Calculated properties

Compound  Symmetry  Case  Theory  Result  expt.
PdSr2O4  No. 65  -  CAM-B3LYP  calculated band gap 5.52 eV  -
NiCoIr2  No. 12  +1.5% axial strain along [100] at fixed cross-section  PBEsol  lowest optical phonon at the zone centre (negative if imaginary) 102.5 cm⁻¹  -
InAg2  No. 63  -  HSE06  lowest optical phonon at the zone centre (negative if imaginary) 60.09 cm⁻¹  -
V4PtZn  P4/mmm  -  PBEsol+DMFT  largest lasting moment of a d shell in the paramagnet 0.417 μB; largest instantaneous moment of a d shell 1.973 μB; mass enhancement of the quasiparticles 1.406  -
Ni4PdPt  No. 216  with the lattice vectors of MnPdNi4  r2SCAN  lowest optical phonon at the zone centre (negative if imaginary) 13.34 cm⁻¹  -
SnBa2O4  No. 11  -  r2SCAN  volume 20.2 Å³ per atom  SnBa2O4 (I4/mmm): volume 16.17 Å³/atom (diffraction)
IrCu3Ag2  P-3m1  -  r2SCAN  formation energy 0.13 eV per atom  -
Pt3Mo  No. 59  biaxial ε∥ = -0.8%, (100) plane  PBEsol  density of states within about 0.2 eV of the Fermi level 0.694 states/eV per atom; energy relative to the unstrained cell 3.349 meV/atom; mean in-plane stress, positive in tension -4.640 GPa  -
Cd3BeTe4  No. 156  -  SevenNet-0 (machine-learned potential)  formation energy -0.40 eV per atom  -
SnPt3  No. 194  with the lattice vectors of Ni3Sn  r2SCAN  resistivity from phonons at 300 K (in the basal plane) 15.14 μΩ cm; resistivity from phonons at 300 K (along c) 3.792 μΩ cm; electron-phonon coupling constant λ 0.235; electrons' mean free path at 300 K 17.64 nm  SnPt3 (Pm-3m): resistivity 162 μΩ cm (film, 60 nm, 295 K, DC transport on a Hall bar)
ZnBeTe2  No. 31  -  evGW@r2SCAN  calculated band gap 2.84 eV  -
NbAg3S2TeSe  No. 8  ε_biax = +2% in the (001) plane, all other strains zero  r2SCAN  energy relative to the unstrained cell 4.207 meV/atom; mean in-plane stress, positive in tension 1.091 GPa  -
layered hexagonal MoMgN2  -  [0001] axis strained uniaxially by -1%  PBEsol  volume 9.5 Å³ per atom  unstrained MoMgN2 (P63/mmc): volume 9.68 Å³/atom (298 K, diffraction)
Nb2GaAl3  R-3m  -  HISS  density of states within about 0.2 eV of the Fermi level 0.451 states/eV per atom  -
ScGaAl2N4  Cmmm  -  LDA  calculated smallest direct gap 2.232 eV  -
CsNO2  No. 44  -  revPBE0  volume 27.5 Å³ per atom  -